{"formula": "HfSSe", "sg": "#12", "case": "two-dimensional structure, 3 layers", "xc": "HSE06@PBE", "calculated band gap [eV]": 1.60}
{"formula": "SrCaPCl", "sg": "#123", "case": "(110)-oriented surface, 15.2 Å film", "xc": "rSCAN", "calculated band gap [eV]": 0.92}
{"formula": "BP (boron monophosphide)", "sg": "#194", "case": "two-dimensional structure, 3 layers", "lab value": "bulk BP (F-43m): band gap = 2.2 eV (powder, optical spectroscopy)", "xc": "HSEsol", "calculated band gap [eV]": 0.48}
{"formula": "TiBrCl", "sg": "#129", "case": "(100)-oriented surface, 9.2 Å film", "xc": "PBEsol", "remark": "doubtful: the gap is so narrow that the bands may be crossed or inverted", "calculated band gap [eV]": 0.10}
{"formula": "zinc-blende aluminium phosphide", "sg": "#216", "lab value": "band gap = 2.5 eV (300 K)", "xc": "TPSS", "calculated band gap [eV]": 1.66}
{"formula": "ZrTiTe4", "sg": "#12", "xc": "r²SCAN+rVV10", "calculated band gap [eV]": 0.00}
{"formula": "Li4Cl3Br", "sg": "#12", "case": "(010)-oriented surface, 3.6 Å film", "xc": "PBE", "calculated band gap [eV]": 5.06}
{"formula": "Sn2SiGeO8", "sg": "Cmmm", "xc": "LDA", "calculated band gap [eV]": 1.37}
{"formula": "Li3Au", "sg": "#225", "case": "(110)-oriented surface, 8.8 Å film", "xc": "PBE", "calculated band gap [eV]": 0.00}
{"formula": "1T-hafnium(IV) selenide", "sg": "#164", "lab value": "band gap = 1.1 eV", "xc": "rev-vdW-DF2", "calculated band gap [eV]": 0.25}
{"formula": "Sc6Ga2AlInN10", "sg": "#38", "xc": "HSE03", "calculated band gap [eV]": 1.13}
{"formula": "zinc-blende ZnO", "case": "(110)-oriented surface, 8.1 Å film", "lab value": "bulk ZnO (zinc blende, F-43m): band gap = 3.27 eV", "xc": "PBEsol+D3", "calculated band gap [eV]": 1.46}